Simulation summary

1. tetragonal BaCa3Zr4O12 (space group P-42m, #111): LDA (remark: doubtful: it includes the strain energy of another functional's geometry) excess enthalpy over a mechanical mixture of I4/mcm BaZrO3 and I4/mcm CaZrO3 15.52 meV/atom
2. orthorhombic RuB2 (space group Pmmn, #59), Fe-on-Ru substitution, 1 in 8: PBEsol substitution energy E_sub 0.14 eV
3. GaAlAsSb (space group P3m1), (11-20) surface, 6.3 Å film: PBE calculated Eg 0.59 eV
4. InGaS2 (space group P63mc), sheet, 4 layers: optB88-vdW harmonic average of the effective mass of holes over crystal directions 4.044 mₑ
5. orthorhombic LiTaO3(010) slab (space group Cmcm, #63), 3.8 Å film: PBEsol electron work function 5.56 eV
6. Ni3Al4 (space group C2/m): PBE E_form -0.41 eV/atom
7. hexagonal WSeTe (space group P63mc, #186): LDA calculated Eg 0.69 eV
8. trigonal InAl2As3(11-20) slab (space group P3m1, #156), 8.2 Å film: PBEsol CBM depth below vacuum 4.16 eV
9. γ-CuBr (space group F-43m): PET-OMAD-S+D3(BJ) (machine-learned potential) longitudinal sound velocity vl (polycrystalline) 3.584 km/s, shear sound speed (polycrystalline) 1.242 km/s, Debye temperature from elastic wave velocities 152.4 K [lab value: longitudinal speed of sound = 3.33 km/s (single crystal, low temperature, resonant Brillouin scattering), Debye temperature = 163 K (from elastic constants, from the elastic constants measured by Hanson et al.)]
10. trigonal ordered Hf0.25Zr0.75S2 (space group P-3m1, #164), two-dimensional crystal, 1 layer: optB88-vdW E_vac − E_VBM 6.44 eV
11. monoclinic SnGe2Si3N8 (space group Pm, #6): PBEsol calculated max. energy gap near EF 2.446 eV, calculated gap between the highest occupied and lowest unoccupied levels 2.446 eV
12. cubic Na3SbSe4: PET-OMat-S (machine-learned potential) arithmetic mean of the Voigt and Reuss shear moduli 2.80 GPa, VRH-averaged elastic modulus E 7.99 GPa, elastic stiffness constant C11 27.29 GPa, elastic stiffness constant C12 12.59 GPa, elastic stiffness constant C44 1.28 GPa, polycrystalline Poisson's ratio ν (Hill average) 0.424
13. trigonal InGaAlP3 (space group P3m1, #156): HSE06@PBE calculated smallest valence-to-conduction band gap at the same k-point 1.785 eV
14. trigonal ordered NiP0.5As0.5 (space group P3m1, #156), neutral Ni interstitial, 36-atom cell: LDA electronic DOS in a window of about ±0.4 eV centered on the Fermi energy 0.510 states/eV per atom
15. monoclinic ordered In0.75Ga0.25Se (space group P21/m, #11), two-dimensional crystal, 1 layer: PBE+D3(BJ) energy of cleavage 0.29 J m-2
16. cubic BaPtP (space group P213, #198), neutral C in an interstitial position, 24-atom cell: PBE largest atomic shift in the host crystal 0.636 Å